Calculated properties

Task: estimate the r2SCANh result for Sn₂Te₅ (C2/m).
Answer: mean atomic volume 37 Å³/atom

Task: estimate the r2SCAN meta-GGA result for Ni₆Au₃Zn₂Cu (C2/m) (remark: doubtful).
Answer: formation energy 0.0 eV atom⁻¹

Task: estimate the LAK result for Ta₂V₂CN₃ (Pm).
Answer: D(E) averaged from about 0.2 eV below to about 0.2 eV above EF 0.518 states/eV per atom

Task: estimate the G0W0+BSE result for TeSeO₆ (R-3) (uniaxial [0001] strain of +2.4%).
Answer: index of refraction at 589 nm (excitons included) 2.379

Task: estimate the DFT (PBEsol) result for La₆Zn₄AlIn (I4/mmm).
Answer: elastic stiffness constant C33 69.19 GPa, elastic stiffness constant C44 38.04 GPa, Voigt-Reuss-Hill Poisson ratio ν_VRH 0.294, polycrystalline longitudinal elastic wave velocity vl 3.616 km s⁻¹, polycrystalline shear wave velocity 1.952 km s⁻¹ and elastic Debye temperature θD 218.8 K

Q: What does HISS give for MgLa2GaN (P4/mmm)?
A: The theoretical bandgap energy is 0.0 eV.

Task: estimate the r2SCAN meta-GGA result for YTi₂N₃ (I4/mmm) (constrained to the YZr₂N₃ lattice) (remark: without LO-TO splitting).
Answer: highest phonon wavenumber at q = 0 (without LO–TO splitting) 527 1/cm

Q: What does PET-OMat-S (machine-learned potential) give for CaZn₂P₂ (P-3m1) (+3% (0001) biaxial strain)?
A: The orientation-averaged phonon thermal conductivity at 300 K is 3.784 W/(m·K), the basal-plane (⊥ c) lattice thermal conductivity at T = 300 K is 4.057 W/(m·K), the c-axis lattice thermal conductivity at 300 K is 3.238 W/(m·K) and the lattice thermal conductivity (κxx + κyy + κzz)/3 at 300 K with one isotope per element is 3.866 W/(m·K).
Measurements on unstrained CaZn2P2 (P-3m1) find a thermal conductivity of 3.3 W/(m K) (295 K, experimental lattice thermal conductivity).

Q: What does rVV10 give for Sr₃PbO₄ (I4mm)?
A: The hole effective mass (harmonic mean over directions) is 0.477 m₀ and the maximum zone-centre vibrational frequency of the computational cell is 421.8 1/cm.

Q: What does MACE-MPA-0 (machine-learned potential) give for Ag2SnSb (Fm-3m)?
A: The formation energy is 0.1 eV atom⁻¹.

Q: What does r2SCAN meta-GGA give for In₃GaAs₃Sb (Pmm2) (constrained to the In₃GaP₃Sb lattice) (remark: without LO-TO splitting)?
A: The highest phonon wavenumber at q = 0 (without LO–TO splitting) is 266 1/cm.

Task: estimate the SCAN result for Ca₃Sn₂PbS₆ (C2/m) (remark: doubtful: it includes the strain energy of another functional's geometry).
Answer: formation energy -1.5 eV atom⁻¹

Q: What does LDA+SOC give for CoPt (P4/nmm) (on the lattice of RuPt)?
A: The total magnetic moment per atom is 1.0 μ_B/atom.
In the lab, unstrained CoPt (CuAu type, P4/mmm) shows a saturation moment per atom of 1 μB (0 K, ordered state).

Q: What does r2SCAN meta-GGA give for Li₂AgBiF₆ (R3)?
A: The lowest zone-centre optic mode frequency (negative when imaginary) is 74.04 1/cm, the average ε∞ is 2.885, the long-wavelength refractive index n∞ averaged over polarisation directions is 1.699 and the birefringence (ne − no) is -0.029.

Q: What does r2SCAN meta-GGA give for InGaAl₂Sb₂As₂ (Cm) (uniaxial [010] strain of +2.4%)?
A: The mean atomic volume is 28 Å³/atom.

Task: estimate the DFT-LDA result for Au₂In₂SnSb (R3m).
Answer: mean atomic volume 24 Å³/atom

Task: estimate the PET-OMAD-S (machine-learned potential) result for scandium(III) telluride (R-3c).
Answer: mean atomic volume 29 Å³/atom
Measurements on Sc2Te3 (Fddd) find a volume of 29.41 Å³/atom (298 K, diffraction).

Task: estimate the optPBE-vdW result for ZnHg₅Se₄Te₂ (P3m1).
Answer: elastic stiffness constant C44 9.79 GPa, Voigt-Reuss-Hill Poisson ratio ν_VRH 0.375, polycrystalline longitudinal elastic wave velocity vl 2.735 km s⁻¹, polycrystalline shear wave velocity 1.224 km s⁻¹ and elastic Debye temperature θD 129.4 K

Task: estimate the r2SCAN meta-GGA result for RbCdSbF₆ (P312) (remark: without LO-TO splitting).
Answer: highest phonon wavenumber at q = 0 (without LO–TO splitting) 416 1/cm

Q: What does MACE-MPA-0 (machine-learned potential) give for TiHfGaAl (Pmmm)?
A: The formation energy is -0.4 eV atom⁻¹.

Task: estimate the revTPSS result for Ti₂Mo₂Se₅Te₃ (P3m1).
Answer: D(E) averaged from about 0.4 eV below to about 0.4 eV above EF 0.391 states/eV per atom

Q: What does DFT-LDA give for Mo₅WH₆ (P-62m)?
A: The D(E) averaged from about 0.4 eV below to about 0.4 eV above EF is 0.468 states/eV per atom.

Task: estimate the PET-OMat-S+D3(BJ) (machine-learned potential) result for AlSCl (P2₁/m).
Answer: lowest zone-centre optic mode frequency (negative when imaginary) 74.73 1/cm

Q: What does r2SCAN meta-GGA give for Ga3AlSb3N (Pmm2)?
A: The formation energy is -0.1 eV atom⁻¹.